NiWO4 in P2/c by SevenNet-l3i5 (machine-learned potential) => mean atomic volume 11.2 Å3/atom; vs experiment: volume = 10.65 Å³/atom (diffraction)